Calculated properties

rhombohedral CsMgH3 (R-3m) by DFT-HSE06 → computed VBM–CBM gap 3.67 eV
YBr3 (P63/m) by DD-r²SCANH with spin-orbit coupling → DD-r²SCANH E_g(min. direct) − E_g(fundamental) 0.00 eV
NaLuF4 (Cmc21) by r²SCAN+rVV10 → mean atomic volume 16.2 Å^3/atom
hexagonal lutetium chloride (P6_3/mmc) by DFT-HSE06 → computed VBM–CBM gap 4.89 eV
orthorhombic yttrium metaborate (Ibam) by DFT-r2SCAN (remark: without LO-TO splitting) → top zone-centre optical mode 1418 cm^-1
cubic LiIr2B (Fm-3m) by DFT-PBE → calculated density 15.57 g/cm3, formation energy ΔE_cp relative to the most competing phases 355 meV atom⁻¹, atomisation energy per atom 5.66 eV per atom, density of states at the Fermi level 0.59 per eV per atom
monoclinic InSn2Cl5 (P2_1/c) by r²SCAN+rVV10 → mean atomic volume 27.3 Å^3/atom
orthorhombic RbBiZnTe3 (Cmcm) by r²SCAN+rVV10 → enthalpy of formation -0.66 eV per atom
cubic Sc3SnC (Pm-3m) by DFT-r2SCAN → calculated density 4.77 g/cm3, formation energy ΔE_cp relative to the most competing phases -123 meV atom⁻¹, atomisation energy per atom 5.49 eV per atom, density of states at the Fermi level 0.51 per eV per atom
hexagonal Sc2AlN (P6_3/mmc) by DFT-r2SCAN → calculated density 3.37 g/cm3, formation energy ΔE_cp relative to the most competing phases 119 meV atom⁻¹, atomisation energy per atom 5.35 eV per atom, density of states at the Fermi level 0.54 per eV per atom
tetragonal Ba2UO2I2F4 (I4/mmm) by DFT-r2SCAN → net magnetization 0.00 μB per atom
RbAg3TeSe (C2/m) by r²SCAN+rVV10 → electron density-of-states effective mass 0.16 m_0, effective electron mass m_n* in the direction of lowest mass 0.15 m_0, heaviest principal electron mass 0.21 m_0, CB to CB+1 separation ΔE at the CBM k-point 1.18 eV, valence-band DOS effective mass 1.57 m_0, m_h* along the lightest direction 0.25 m_0
orthorhombic gallium oxybromide (Pmmn) by DFT-r2SCAN → electronic part of the relative permittivity (ε_el) 3.93
monoclinic Mo8P5 (Pm) by DFT-r2SCAN → net magnetization 0.00 μB per atom
SrPd (Pm-3m), wavelength: 633, thickness: 10 by DFT-PBE → minimum ħω_p over polarizations 3.30 eV, reflectivity at 633 nm 62 %, localised surface plasmon Q factor (−ε_1/ε_2) for 633 nm light 0.56, lightness index L* 81, CIELAB a* 0.00, CIELAB yellow-blue coordinate b* 12
alpha-Hg2MoO4 (C2/c) by an optimally tuned hybrid (PBE-based) → short-range HFX fraction α_SR (tuned) 38.7 %, spread Ω of the Wannier function used in the optimal tuning 2.50 Å²
cubic Yb4Rh7Ge6 (Im-3m) by DFT-r2SCAN → calculated density 10.64 g/cm3, formation energy ΔE_cp relative to the most competing phases 17 meV atom⁻¹, atomisation energy per atom 4.97 eV per atom, density of states at the Fermi level 1.34 per eV per atom
orthorhombic ThSi2As4 (Cccm) by DFT-HSE06 → computed VBM–CBM gap 0.19 eV
cubic Lu4MgNi (F-43m) by DFT-r2SCAN → calculated density 8.90 g/cm3, formation energy ΔE_cp relative to the most competing phases -6 meV atom⁻¹, atomisation energy per atom 4.14 eV per atom, density of states at the Fermi level 1.15 per eV per atom
rhombohedral TlLuSe2 (R-3m) by DFT-r2SCAN → electronic part of the relative permittivity at the r²SCAN level 7.42
cubic La3SnO (Pm-3m) by DFT-r2SCAN → ρ(300 K) for 8 nm × 8 nm wire from r2SCAN 52.1 μΩ-cm
cubic Cu4SiS4 (Pa-3) by DFT-r2SCAN → mean atomic volume 17.2 Å^3/atom
hexagonal sodium bismuthide (P6_3/mmc) by DFT-HSE06 → computed VBM–CBM gap 0.25 eV; vs experimental value: Na3Bi (6-layer polytype, P63/mmc): band gap = 0.07 eV (film, 4 layers, 4.5 K, scanning tunnelling spectroscopy)
TeO2 (I41/a) by r²SCAN+rVV10 → enthalpy of formation -1.08 eV per atom; vs experimental value: TeO2 (P41212): formation enthalpy = -77.69 kcal/mol (298 K)
tetragonal TiNb2B2 (P4/mbm) by phonons alone in PBEsol, at 300 K → 300 K mean free path of conduction electrons 5.9 nm
Cu4Zn3Ga (Im-3m), compare: elements by DFT (LDA) → DFT-LDA atomic volume 11.96 Å^3/atom, formation energy in the local density approximation -0.107 eV per atom
triclinic BaCrF8 (P-1) by r²SCAN+rVV10 → calculated density 4.36 g/cm3, formation energy ΔE_cp relative to the most competing phases 18 meV atom⁻¹, atomisation energy per atom 4.08 eV per atom
Ba2In (Pnma) by DFT-r2SCAN → calculated density 4.83 g/cm3, formation energy ΔE_cp relative to the most competing phases 10 meV atom⁻¹, atomisation energy per atom 2.59 eV per atom, density of states at the Fermi level 1.28 per eV per atom
rhombohedral Y2CSe (R-3m) by DFT-r2SCAN → enthalpy of formation -1.41 eV per atom
orthorhombic Au4PbSb3 (Imm2) by DFT-r2SCAN → mean atomic volume 24.1 Å^3/atom
trigonal RhSn4 (P3_121) by DFT-r2SCAN → enthalpy of formation -0.22 eV per atom
orthorhombic HgIF (Cmc2_1) by DFT-HSE06 → computed VBM–CBM gap 2.93 eV